DFT results

Calculations on Al<sub>2</sub>B<sub>4</sub>As<sub>3</sub>PSb<sub>2</sub> (Cm) with GGA-PBEsol yield a theoretical band gap of 0.39 eV. Calculations on LuTi2InC (P4/mmm) with SOGGA (remark: without LO-TO splitting) yield an ω<sub>max</sub>(Γ) of 619 cm^-1. With SevenNet-0 (machine-learned potential), we obtain for intermetallic CuAg (P-6m2) (remark: without LO-TO splitting) an ω<sub>max</sub>(Γ) of 200 cm^-1. With r2SCAN+rVV10, we obtain for rubidium indium oxide (RbInO<sub>2</sub>) (R-3m) (-1.5% axial strain in the [0001] direction) a strain energy of 1.925 meV atom⁻¹ and a σ (uniaxial, tension positive) of -2.476 GPa. Calculations on nickel palladium oxide (NiPd<sub>2</sub>O<sub>4</sub>) (Cmmm) with GAM yield a N(E) within ~0.4 eV of E<sub>F</sub> of 0.654 states/eV per atom. Calculations on GeZrSnO<sub>6</sub> (Cm) with r2SCAN+D3(BJ)-ATM yield an electron band mass of 0.44 mₑ. Calculations on silver oxide (Ag<sub>2</sub>O<sub>3</sub>) (Fdd2) (+1.5% axial strain in the [001] direction) with r²SCAN yield a mean atomic volume of 12.6 A^3/atom. In the lab, unstrained Ag2O3 (Fdd2) shows a volume of 12.36 Å³/atom (diffraction). With HSE, we obtain for Zn<sub>4</sub>O<sub>3</sub>S (I-42m) (under 8 GPa) a theoretical band gap of 2.49 eV. Calculations on Li<sub>2</sub>H<sub>6</sub>S<sub>3</sub>O (Cm) with rVV10 yield a theoretical band gap of 3.23 eV. Calculations on aluminum tin telluride (Al<sub>2</sub>SnTe) (I-42d) with r²SCAN yield a mean atomic volume of 30.3 A^3/atom. With LDA, we obtain for Li2H4O2BrI (Pmm2) (-0.5% uniaxial strain along [001]) a lowest optical phonon frequency at Γ (imaginary shown as negative) of 48.74 cm^-1, an average ε<sub>∞</sub> of 3.411 and a directionally averaged long-wavelength refractive index of 1.847. With GGA-PBEsol, we obtain for Bi<sub>2</sub>O<sub>2</sub>ClI (P4mm) a VRH shear modulus G of 21.84 GPa, a polycrystalline Young's modulus (Hill) of 53.73 GPa, a single-crystal elastic constant C11 of 116.2 GPa, a single-crystal elastic constant C12 of 49.90 GPa and a single-crystal elastic constant C13 of 17.04 GPa. Calculations on HgBe<sub>5</sub>S<sub>3</sub>Se<sub>3</sub> (P3m1) with BEEF-vdW yield a harmonic mean of the directional hole effective masses of 0.721 mₑ. Calculations on Co4Pt5 (I4/mmm) with GGA-PBEsol yield a single-crystal elastic constant C13 of 219.5 GPa, a single-crystal elastic constant C33 of 329.1 GPa, a single-crystal elastic constant C44 of 153.3 GPa, a largest local spin magnetic moment μ<sub>spin</sub> of 1.889 μB, a ν<sub>VRH</sub> of 0.316 and an aggregate compressional wave velocity V<sub>P</sub> of 4.817 km/s. Calculations on BaSr<sub>3</sub>Cl<sub>4</sub>F<sub>4</sub> (I4mm) with GGA-PBEsol yield a mean atomic volume of 22.2 A^3/atom. With WC, we obtain for SrYAgSe3 (C2/m) a harmonic mean of the directional hole effective masses of 0.340 mₑ.